When CdTi₅Nb₆O₂₆ (cadmium titanium niobium oxide) in P2/m is calculated with HSE06, the theoretical smallest direct gap is 3.56 eV.

When Ga₂SeS in R3m is calculated with HSE06, the theoretical smallest direct gap is 2.36 eV and the theoretical SOC-corrected band gap is 2.31 eV.

We ran HSE06 on ThTeSe in Pnma and found that its theoretical smallest direct gap is 0.53 eV and its theoretical SOC-corrected band gap is 0.24 eV.

We ran HSE06 on B₄ON₃F in Pnma and found that its theoretical smallest direct gap is 6.35 eV.

We ran HSE06 on Ba₈Zr₃TiSe₂S₁₄ in C2/m and found that its theoretical smallest direct gap is 1.09 eV and its theoretical SOC-corrected band gap is 1.08 eV.

We ran HSE06 on gamma′-V2O5 in Pnma and found that its theoretical smallest direct gap is 3.33 eV. Experiment gives V2O5 (Pmmn) a smallest direct gap of 2.3 eV (powder, diffuse reflectance).

We ran HSE06 on Sr₂Al₂O₅ (strontium aluminum oxide) in Ima2 and found that its theoretical smallest direct gap is 4.57 eV.

When RbAuTi₂Nb₂O₁₀ in P2₁/m is calculated with HSE06, the theoretical smallest direct gap is 3.69 eV.

We ran r2SCAN+rVV10 on TiNbV₂O₉I in P4/n and found that its theoretical smallest direct gap is 1.03 eV.

We ran r2SCANh on TiTa₂AsP₆O₂₄ in R3 and found that its theoretical smallest direct gap is 2.73 eV, its theoretical SOC-corrected band gap is 2.69 eV, its ρ_calc is 3.81 g/cm3 and its E_compound − E_competing phases is 15 meV atom⁻¹.

We ran HSE06 on dolomite-type SrSn(BO3)2 in R-3 and found that its theoretical smallest direct gap is 6.37 eV.

When SrTeO3 in P21/c is calculated with r2SCAN, the theoretical smallest direct gap is 4.26 eV.